{"formula": "β-K2SO4-type Ba₂SiO₄", "expt.": "highest zone-centre phonon 910 cm⁻¹ (powder, Raman)", "xc": "r2SCAN", "remark": "without LO-TO splitting", "highest zone-center phonon [cm-1]": 933}
{"formula": "SrV₂O₆", "sg": "#162", "xc": "r2SCAN", "remark": "has imaginary modes; without LO-TO splitting", "highest zone-center phonon [cm-1]": 750}
{"formula": "InGaSe₃", "sg": "#36", "xc": "r²SCAN+rVV10", "remark": "without LO-TO splitting", "highest zone-center phonon [cm-1]": 277}
{"formula": "Ba₂SrF₆", "sg": "#71", "xc": "r2SCAN", "remark": "without LO-TO splitting", "highest zone-center phonon [cm-1]": 316}
{"formula": "KZnB₃O₆", "sg": "#2", "xc": "r2SCAN", "remark": "without LO-TO splitting", "highest zone-center phonon [cm-1]": 1471}
{"formula": "Sr₂BiSbO₆", "sg": "#12", "xc": "r2SCAN", "remark": "without LO-TO splitting", "highest zone-center phonon [cm-1]": 683}
{"formula": "Sr₆Co₅O₁₅", "sg": "#5", "xc": "r²SCAN+U", "remark": "without LO-TO splitting", "highest zone-center phonon [cm-1]": 671}
{"formula": "scheelite-type AgReO₄", "expt.": "highest zone-centre phonon 943 cm⁻¹ (powder, Raman)", "xc": "r2SCAN", "remark": "without LO-TO splitting", "highest zone-center phonon [cm-1]": 958}
{"formula": "GaAlP2S8", "sg": "P222", "xc": "r²SCAN+rVV10", "remark": "without LO-TO splitting", "highest zone-center phonon [cm-1]": 595}
{"formula": "CaPtSb", "sg": "#62", "xc": "r2SCAN", "remark": "without LO-TO splitting", "highest zone-center phonon [cm-1]": 214}
{"formula": "FeZrTe", "sg": "F-43m", "xc": "r2SCAN", "remark": "without LO-TO splitting", "highest zone-center phonon [cm-1]": 237}
{"formula": "SrZn(SeO₄)₂", "sg": "#148", "xc": "r2SCAN", "remark": "without LO-TO splitting", "highest zone-center phonon [cm-1]": 895}
{"formula": "Si2(CN2)N2", "sg": "Aea2", "xc": "r2SCAN", "remark": "has imaginary modes; without LO-TO splitting", "highest zone-center phonon [cm-1]": 2334}
{"formula": "LiMoS₂", "sg": "#2", "xc": "r2SCAN", "remark": "without LO-TO splitting", "highest zone-center phonon [cm-1]": 425}
{"formula": "Na₂HoWO₄(PO₄)", "sg": "#73", "xc": "r2SCAN", "remark": "without LO-TO splitting", "highest zone-center phonon [cm-1]": 1150}
{"formula": "GdAg2In", "sg": "Fm-3m", "xc": "r2SCAN", "remark": "without LO-TO splitting", "highest zone-center phonon [cm-1]": 131}